DFT results

r²SCAN gives Pb substituting for Ag in AgSbTe2 (space group R-3m) (1 in 7) a lattice parameter along the a axis of 4.362 Å, a unit-cell parameter c of 21.13 Å, a ⟨d_NN⟩ (dopant site, 6-fold coordination) of 3.160 Å and a relative change in mean atomic volume of 2.439 %.

rev-vdW-DF2 predicts that a sheet of NbSSe (space group P63mc) (2 layers) has an energy of cleavage of 0.47 J m-2.

r²SCAN predicts that In2GaAs3 (space group Cm) has a cell volume per atom of 26.5 Å^3/atom.

GGA-PBEsol predicts that YSc4Ga2N7 (space group Cm, no. 8) has a conduction-band effective mass of 0.42 m0.

PBE+D3(BJ) gives Te substituting for Br in CdI2-type MgBr2 (space group P-3m1) (under -0.5% of biaxial strain in the (0001) plane, 1 in 18) a lattice parameter along the a axis of 3.795 Å, a unit-cell parameter c of 6.396 Å, a ⟨d_NN⟩ (dopant site, 3-fold coordination) of 2.886 Å and a relative change in mean atomic volume of 1.809 %.

r2SCAN+D3(BJ) gives AlIn2Ga3N6 (space group C2/m, no. 12) (remark: doubtful: the cell is unstable against strain in DFT) a bulk elastic modulus of 226 GPa.

LDA gives Ta2AsP (space group Imm2, no. 44) a formation energy per atom of -0.83 eV per atom.

PET-MAD-S 1.6 (machine-learned potential) gives Ga2AlNP2 (space group Cm, no. 8) a Debye temperature derived from elastic moduli of 516.6 K.

HSE06@PBE gives the (001) surface of Ruddlesden-Popper Ba2PbO4 (space group I4/mmm) (6.7 Å film) a calculated bandgap energy of 2.50 eV. In experiments on bulk Ba2PbO4 (tetragonal, I4/mmm), the band gap is 1.7 eV (powder).

r²SCAN gives rhombohedral CrCl3 (remark: doubtful) a conduction-band effective mass of 2.70 m0.

GGA-PBE predicts that Na2Zn2S3 (space group P2_1/c, no. 14) has a calculated largest eigenvalue gap in the neighborhood of the Fermi level of 2.151 eV and a calculated energy separation between the highest filled and lowest empty states of 2.151 eV. In the lab, Na2Zn2S3 (C2/c) shows a band gap of 3.6 eV (powder, diffuse reflectance).

GGA-PBEsol predicts that a (110)-oriented CoNiB2 surface (space group Amm2, no. 38) (5.2 Å film) has a mean nearest-neighbour (NN) spacing of 1.920 Å, a geometric slab thickness excluding atomic radii of 4.028 Å and a min. internuclear distance of 1.782 Å.

GGA-PBEsol gives Mn3Sn (space group P6_3/mmc, no. 194) a D(E) averaged from about 0.2 eV below to about 0.2 eV above E_F of 0.982 states/eV per atom, a spin polarisation in the vicinity of the Fermi level of 18.91 % and a largest local spin magnetic moment μ_spin of 1.646 μ_B. As measured, it has an ordered moment of 3 μB (for Mn, by neutron diffraction).

r²SCAN gives ScAl3O6 (space group R3, no. 146) (remark: doubtful: it includes the strain energy of another functional's geometry) a formation energy per atom of -3.45 eV per atom.

MACE-MPA-0 (machine-learned potential) gives a (110)-oriented Ni2CuZn3 surface (space group P4/mmm, no. 123) (3.8 Å film) a surface energy per unit area of 1.31 J m-2.

HSEsol predicts that substitutional F on the O site (next to 3 Mg and 3 Zn) in Mg3ZnO4 (space group R-3m, no. 166) (1 in 16) has a calculated largest eigenvalue gap in the neighborhood of the Fermi level of 3.811 eV and a calculated energy separation between the highest filled and lowest empty states of 0.000 eV.

HSE06@PBE predicts that a (10-10)-oriented NaLaTe2 surface (space group R-3m, no. 166) (5.3 Å film) has a calculated smallest valence-to-conduction band gap at the same k-point of 1.742 eV.

SevenNet-0+D3(BJ) (machine-learned potential) gives a (11-20)-oriented CdInAlO4 surface (space group R3m, no. 160) (5.0 Å film) a surface energy per unit area of 1.13 J m-2.

GGA-PBE gives a (001)-oriented La2SO6 surface (space group C2/c, no. 15) (8.1 Å film) a mean nearest-neighbour (NN) spacing of 1.841 Å, a geometric slab thickness excluding atomic radii of 6.558 Å and a min. internuclear distance of 1.480 Å.

PET-OMAD-S (machine-learned potential) gives a neutral vacant N site (next to 6 Ti) in HfTi2N3 (space group P-3m1, no. 164) (24-atom cell, from the pure elements) a formation enthalpy of 2.86 eV.

PBE+D3(BJ) gives a neutral vacant Ni site in CdI2-type NiO2 (under -0.5% of biaxial strain in the (0001) plane, 27-atom cell) a total spin moment m_s of the cell of 3.998 μ_B and a largest local spin magnetic moment μ_spin of 0.459 μ_B.

GGA-PBEsol predicts that a neutral vacant Cu site in 2H-CuGaO2 (32-atom cell) has a mean outward relaxation of the nearest neighbours around the defect of 0.042 Å and a greatest distance moved by any host atom of 0.047 Å.

GGA-PBEsol predicts that a neutral vacant Si site (site 5 of 5) in GeSi9 (space group Imm2, no. 44) (30-atom cell) has a mean outward relaxation of the nearest neighbours around the defect of -0.323 Å and a greatest distance moved by any host atom of 0.386 Å.

rVV10 gives neutral S on the Mo site (site 1 of 2) in SnMoS2Se2 (space group P3m1, no. 156) (36-atom cell, from the pure elements) a formation enthalpy of 3.95 eV.